Rb2In3 (I4/mmm): theory against experiment

Lattice constant a: calculated: DFT-HSE06 6.932 Å | lab: 6.873 Å (X-ray diffraction)
Lattice constant c: calculated: DFT-HSE06 16.08 Å | lab: 15.899 Å (X-ray diffraction)